Simulation summary

At the PET-OMat-S (machine-learned potential) level, HfNbN2 (space group P-6m2) shows an isotropic shear modulus μ (Hill approximation) of 149.6 GPa, a VRH-averaged elastic modulus E of 382.5 GPa, a stiffness matrix element C11 of 516.7 GPa, a stiffness matrix element C12 of 182.8 GPa, a stiffness matrix element C13 of 166.1 GPa and a stiffness matrix element C33 of 529.6 GPa.
According to r²SCAN+rVV10, the (110) face of zinc-blende AlAs (12.2 Å thick film) has an E_vac − E_CBM of 4.31 eV. Measurements on AlAs (zincblende, F-43m) find an electron affinity of 3.5 eV (298 K).
At the PBE+D3(BJ) level, a substitutional Ge impurity at the Al site (Ge_Al) in AlBNP (space group P3m1, no. 156) (1-in-9 replacement) shows an energy of substitution of 1.70 eV.
According to r²SCAN, a substitutional C impurity at the B site (C_B) (site 2 of 2) in TaZnB4 (space group Pmmm, no. 47) (dopant: C, 6.25%) has a mean density of states in a window of roughly ±0.4 eV centred on E_F of 0.170 states/eV per atom.
According to r²SCAN, Ta3Nb3C2N (space group P3) has a ρ_calc of 11.54 g/cm³, a mean NN distance of 2.170 Å, a length of lattice vector a of 5.378 Å, a lattice constant c of 4.937 Å, a N–neighbour distance averaged over the 6 closest atoms of 2.169 Å and a C–neighbour distance averaged over the 6 closest atoms of 2.183 Å.
According to r²SCAN, baddeleyite (ZrO2) has an average volume per atom of 11.8 A^3/atom. As measured, it has a volume of 11.73 Å³/atom (298 K, diffraction).
According to PBEsol, Cs4Sn3PbI12 (space group Im-3m) has an electron effective mass of 0.08 m_e.
According to PBE, Ba6SiGeI4 (space group Fdd2) (remark: doubtful: the gap is so narrow that the bands may be inverted) has a direction-averaged hole mass m_h (harmonic mean) of 2.552 m_e.
At the WC level, a substitutional Cl impurity at the B site (Cl_B) in Co2B (space group I4/mcm, no. 140) (1-in-8 replacement) shows a mean density of states in a window of roughly ±0.4 eV centred on E_F of 1.052 states/eV per atom, a spin polarisation near the Fermi level of -46.83 %, a net spin magnetic moment per cell of 13.55 μ_B and a max. atomic spin moment m_s of 0.910 μ_B.
According to PET-OMat-S (machine-learned potential), a substitutional Mg impurity at the Al site (Mg_Al) (next to 1 As and 3 P) in Ga3Al3P2As4 (space group P3m1, no. 156) (1-in-9 replacement) has an energy of substitution of 0.38 eV.
According to PBE+D3(BJ), ordered In0.5Ga0.5Te0.25S0.75 (space group R3m, no. 160) (remark: doubtful: the cell is unstable against strain in DFT) has a stiffness matrix element C11 of -3.33 GPa, a stiffness matrix element C12 of 104.4 GPa, a stiffness matrix element C13 of 13.60 GPa, a stiffness matrix element C33 of 36.33 GPa and a stiffness matrix element C44 of 12.59 GPa.
At the PBE level, a neutral Si vacancy in NaAlSi (space group Cmme) (under -1% of biaxial strain in the (110) plane, 24-atom cell, from the pure elements) shows a formation enthalpy of 1.12 eV.
According to PET-OMAD-S (machine-learned potential), the (100) face of MgAg3 (space group I4/mmm, no. 139) (8.1 Å thick film) has a γ_surf of 1.13 J m-2.
According to PBEsol, the (010) face of ordered In0.25Ga0.75As0.75Sb0.25 (space group Cm, no. 8) (10.4 Å thick film) has a γ_surf of 0.55 J m-2.
At the LDA level, a neutral S antisite on the Se site (S_Se) (next to 3 Sc) in ScNbS2Se2 (space group P3m1, no. 156) (24-atom supercell) shows a mean density of states in a window of roughly ±0.4 eV centred on E_F of 0.706 states/eV per atom.
At the MACE-MPA-0 (machine-learned potential) level, Fe2CoNi2 (space group Imm2, no. 44) (remark: doubtful: the cell and its end members may not have kept one structure) shows an alloy formation enthalpy from the Immm parent compounds Fe2Ni3 and Fe2Co3 of 23.48 meV/atom.
According to PBE, HfSiO4 (space group I41/amd) has a Γ-point frequency of the computational cell's topmost phonon branch of 993.2 cm^-1.
According to PBE+D3, the (11-20) face of GeSi3C3Sn (space group P3m1, no. 156) (5.0 Å thick film) has a mean density of states in a window of roughly ±0.2 eV centred on E_F of 0.304 states/eV per atom.
According to PBE, the neutral C vacancy (V_C) in LaB4C2 (space group Amm2, no. 38) (28-atom supercell) has a mean radial displacement of the defect's first coordination shell (positive outward) of 0.028 Å and a largest host-atom relaxation distance of 0.308 Å.
At the PBE level, the (100) surface of beta-Ga2O3 (space group C2/m) (11.9 Å film) shows a theoretical E_gap of 2.19 eV. As measured, bulk Ga2O3 (β, C2/m) has an optical gap of 4.7 eV (single crystal, (100) face, UV transmission).
According to PBEsol, the (100) surface of gamma-TiCu (space group P4/nmm) (9.4 Å film) has a work function Φ of 3.67 eV.
According to LDA, Na3TlTe3 (space group Pm-3m, no. 221) (remark: doubtful: it includes the strain energy of another functional's geometry) has a ΔH_f of -0.46 eV/atom.
According to PBEsol, ordered In0.25Ga0.5Al0.25P (space group Amm2, no. 38) has a ρ_calc of 3.921 g/cm³, a mean NN distance of 2.379 Å, a length of lattice vector a of 3.924 Å, a unit-cell parameter b of 7.848 Å, a lattice constant c of 11.14 Å and an In–neighbour distance averaged over the 4 closest atoms of 2.493 Å.
According to rSCAN, a substitutional In impurity at the Si site (In_Si) in fluorite-type NiSi2 (1-in-16 replacement) has a mean density of states in a window of roughly ±0.4 eV centred on E_F of 0.262 states/eV per atom.